Computed values

Within DFT (PBE), ScTaC2 (space group R-3m) (+1.6% biaxial strain in the (0001) plane) is found to have a volume of 12.0 Å³/atom.

tetragonal Al2Zn2K (space group I4/mmm, #139) was studied in PBE+D3(BJ), where its volume equals 21.4 Å³/atom.

Within DFT (PBE), tetragonal HgIn2Se4 (mercury indium selenide) (space group I-4, #82) is found to have a volume of 30.5 Å³/atom. When it is measured, the volume is 28.00 Å³/atom (diffraction).

Ge2Si3 (space group Imm2) (+1% uniaxial strain along [001]) was studied in DFT (PBEsol), where its volume equals 21.1 Å³/atom.

monoclinic In4PSb3 (space group Cm, #8) was studied in DFT (PBEsol), where its volume equals 32.1 Å³/atom.

tetragonal BiCuOTe (space group P4/nmm, #129) (-0.5% (001) biaxial strain) was studied in r2SCAN meta-GGA, where its volume equals 19.5 Å³/atom.

MnP-type palladium monosilicide (space group Pnma, #62) was studied in DFT (PBE), where its volume equals 15.0 Å³/atom. In experiments on it, the volume is 14.51 Å³/atom (diffraction).

Within PET-OMat-S (machine-learned potential), cubic Cd3Ta (space group Pm-3m, #221) (+1% (001) biaxial strain) is found to have a volume of 20.1 Å³/atom.

Within MACE-MPA-0 (machine-learned potential), trigonal Ge5Si7 (space group P3m1, #156) is found to have a volume of 21.5 Å³/atom.

Within CHGNet 0.3.0+D3(BJ) (machine-learned potential), cubic AgCu3Br4 (space group P-43m, #215) (-2% (001) biaxial strain) is found to have a volume of 23.7 Å³/atom.

Within DFT-LDA, CoNiGe2 (space group Pmc21) is found to have a volume of 12.5 Å³/atom.

Within GFN1-xTB (tight binding), Ti4CN3 (space group C2/m) (-0.8% uniaxial strain along [100]) is found to have a volume of 9.3 Å³/atom.